{"compound": "tetragonal Ti2La3N3O4", "space_group": "I-4m2, #119", "system": "-0.5% [001] uniaxial strain", "method": "DFT-PBEsol", "theoretical smallest direct gap [eV]": 0.910}
{"compound": "orthorhombic SnZrSr2O6", "space_group": "Pmna, #53", "method": "DFT-PBE", "theoretical smallest direct gap [eV]": 2.478}
{"compound": "Bi2Al4O9", "space_group": "Pbam", "method": "DFT-PBE", "theoretical smallest direct gap [eV]": 2.842}
{"compound": "orthorhombic CdAu4Na2S4", "space_group": "Ibam, #72", "method": "HSE06@PBE", "theoretical smallest direct gap [eV]": 2.547}
{"compound": "tetragonal TiZrCa2O6", "space_group": "P4/mmm, #123", "method": "revPBE", "theoretical smallest direct gap [eV]": 2.622}
{"compound": "trigonal CuLuNI", "space_group": "P3m1, #156", "method": "revPBE", "theoretical smallest direct gap [eV]": 1.349}
{"compound": "HfZr2O6", "space_group": "P-3m1", "method": "hybrid DFT (HSE06)", "theoretical smallest direct gap [eV]": 5.338}
{"compound": "orthorhombic CaLi4B2O6", "space_group": "Pnnm, #58", "method": "HSE06@PBE", "theoretical smallest direct gap [eV]": 6.513}
{"compound": "trigonal Hf3SnO8", "space_group": "P3m1, #156", "system": "under biaxial strain of -3% in the (10-10) plane", "method": "GLLB-SC", "theoretical smallest direct gap [eV]": 7.577}
{"compound": "wurtzite gallium nitride", "space_group": "P63mc, #186", "system": "+2% [1-100] uniaxial strain", "method": "DFT-PBEsol", "theoretical smallest direct gap [eV]": 1.783, "experiment": "unstrained GaN (P63mc): band gap 3.44 eV (direct)"}
{"compound": "1T-tin diselenide", "method": "DFT (LDA)", "theoretical smallest direct gap [eV]": 0.701, "experiment": "smallest direct gap 1.62 eV (CdI2 type, single crystal, 300 K, forbidden direct transitions, optical absorption edge)"}
{"compound": "cubic SnZrBa2O6", "space_group": "Fm-3m, #225", "method": "hybrid DFT (HSE06)", "theoretical smallest direct gap [eV]": 5.454, "experiment": "BaZr0.5Sn0.5O3 (alloy, Pm-3m): band gap 4.2 eV (UV-vis diffuse reflectance at room temperature)"}
{"compound": "monoclinic sodium tetrahydroxyborate (NaH4BO4)", "space_group": "P21/c, #14", "method": "PBE0@PBE", "theoretical smallest direct gap [eV]": 7.779}
{"compound": "tetragonal HZO (HfZrO4)", "space_group": "P-4m2, #115", "system": "under biaxial strain of +3% in the (100) plane", "method": "hybrid DFT (HSE06)", "theoretical smallest direct gap [eV]": 5.920}
{"compound": "monoclinic Hg2P3Cl", "space_group": "C2/c, #15", "system": "-0.8% [100] uniaxial strain", "method": "HSE06@PBE", "theoretical smallest direct gap [eV]": 2.262}
{"compound": "tetragonal lead zirconate (PbZrO3)", "space_group": "P4mm, #99", "method": "hybrid DFT (HSE06)", "theoretical smallest direct gap [eV]": 3.727}